DFT results

TaMoAsP (space group Imm2), +0.75% uniaxial strain along [100] / PET-OMat-S (machine-learned potential) / V/N 16.2 A^3/atom
Rb2Si2Se5 (space group C2/c) / HSE06 / calculated energy gap 3.51 eV
Sc$_3$Au$_2$In (space group #123) / PBEsol / formation energy -0.72 eV per atom
In$_2$AlP$_3$ (space group #139) / MACE-MPA-0 (machine-learned potential) / V/N 19.5 A^3/atom
CuAsSe$_4$ (space group #15) / PET-OMAD-S (machine-learned potential) (remark: doubtful: it relaxed to a cell whose proportions differ from the given one's by over 8%) / formation energy 0.08 eV per atom
NiO (space group R-3m), +1.5% uniaxial strain along [1-100] / r2SCAN (remark: doubtful) / electron band mass 1.08 m0
ZnSe (space group P42/mnm), +1.5% biaxial strain in the (100) plane / PBEsol / calculated energy gap 1.28 eV [measured: unstrained ZnSe (cubic, F-43m): band gap = 2.67 eV (300 K)]
alpha-PbO$_2$, at 2 GPa / PET-OMat-S (machine-learned potential) / V/N 14.1 A^3/atom [measured: PbO2 (Pbcn) at ambient pressure: volume = 13.49 Å³/atom (diffraction)]